Computed values

vdW-DF-C09 predicts that Cd1 Ti1 in P4/nmm (biaxially strained by +2% in the (001) plane) has a density of states within about 0.2 eV of the Fermi energy of 0.704 states/eV per atom, a Fermi velocity averaged over the Fermi surface of 3.220 10⁵ m/s and an average of the two in-plane principal stresses (tension taken as positive) of 2.560 GPa.
DFT-PBEsol gives perovskite Ti3AlC (biaxially strained by -0.75% in the (001) plane) a density of states within about 0.2 eV of the Fermi energy of 0.572 states/eV per atom, a polarization-averaged intraband plasma energy of 3.137 eV, an unscreened plasma energy in the basal plane of 3.089 eV, a bare c-axis plasma frequency ωp,c of 3.229 eV, a ⟨ρλ⟩ (orientational average) of 15.87 10⁻¹⁶ Ω m² and an in-plane ρλ product of 16.31 10⁻¹⁶ Ω m².
As measured, FeSi (cubic FeSi (B20), P213) at ambient pressure has a smallest direct gap of 0.07 eV (single crystal, 7 K, spectroscopic ellipsometry). PBE0 gives naquite (iron monosilicide) (at p = 4 GPa) (remark: doubtful) a theoretical lowest direct band-gap energy E_dir of 1.851 eV.
In experiments on NbN (Fm-3m), the plasma energy is 8.89 eV (film, Drude-Lorentz fit to a published dielectric function). revPBE gives WC-type niobium mononitride (biaxially strained by -2% in the (11-20) plane) a density of states within about 0.2 eV of the Fermi energy of 0.113 states/eV per atom, a polarization-averaged intraband plasma energy of 1.794 eV, a ⟨ρλ⟩ (orientational average) of 56.24 10⁻¹⁶ Ω m², a strain energy of 19.90 meV atom⁻¹ and an average of the two in-plane principal stresses (tension taken as positive) of -14.29 GPa.